First-principles data

When Li3La2Ni2 (space group Cmmm) is calculated with linear response in PBEsol, the electron-phonon coupling λ is 0.61.
When the strontium magnesium tin nitride SrMg3SnN4 (space group Cm, no. 8) is calculated with Kwant, on bands from HSE06 with spin-orbit coupling (remark: or less), the peak forward tunnelling current is -6 log₁₀ of A/cm².
When lanarkite-type Pb2MoO5 is calculated with HSE, the net moment is 0.00 μB/atom.
When VCo2Ni intermetallic (space group R-3m, no. 166) is calculated with r2SCAN, Reuss's bound at 300 K, the Reuss bulk modulus at 300 K by r2SCAN is 194.2 GPa.
In the lab, LaSb (Fm-3m) shows a bulk modulus of 71.5 GPa (powder, high-pressure X-ray diffraction). We ran r²SCAN on rocksalt LaSb and found that its bulk modulus is 55 GPa.
When the lithium lead hafnium fluoride Li2PbHfF8 (space group I-4, no. 82) is calculated with PBE0, the electronic permittivity is 2.43, the lowest optical vibration at Γ is 67 cm⁻¹ and the highest vibration at Γ, with the longitudinal shift is 549 cm⁻¹.
When Ca2GeO4 (space group Pnma, no. 62) is calculated with r2SCAN0 (remark: without LO-TO splitting), the top optical phonon is 787 cm-1.
When the scandium indium sulfide ScInS3 (space group Cmc21, no. 36) is calculated with strained cells' levels (r2SCAN, without spin-orbit coupling), the electrons' deformation potential is 1.1 eV.
When the lithium niobium oxide LiNb10O18 (space group P21/c, no. 14) is calculated with r2SCAN, with independent particles, the film's extinction coefficient k at 365 nm is 1.00 and the film's refractive index n at 365 nm is 2.37.
When the strontium calcium oxide Sr4CaO5 (space group I4/m, no. 87) is calculated with r²SCAN, the lattice thermal conductivity along a at 300 K by the Boltzmann equation in r2SCAN is 6.32 W/(m K), the lattice thermal conductivity along b at 300 K by the Boltzmann equation in r2SCAN is 6.32 W/(m K), the lattice thermal conductivity along c at 300 K by the Boltzmann equation in r2SCAN is 6.69 W/(m K), the free path beyond which half of the heat is carried at 300 K by the Boltzmann equation in r2SCAN is 79.0 nm, the mean lattice thermal conductivity with one isotope of each element at 300 K by the Boltzmann equation in r2SCAN is 6.45 W/(m K) and the share of the heat-carrying phonons' scattering that is by four-phonon collisions at 300 K by the Boltzmann equation in r2SCAN is 9.2 %.
We ran r²SCAN on the (0001) surface of WC-type HfS (space group P-6m2) and found that its surface energy is 1.77 J/m2.
We ran r²SCAN on the radium osmium oxide Ra3OsO7 (space group P4/mbm, no. 127) and found that its density is 8.72 g/cm³, its energy above competing phases is 9 meV/atom and its cohesive energy is 5.09 eV/atom.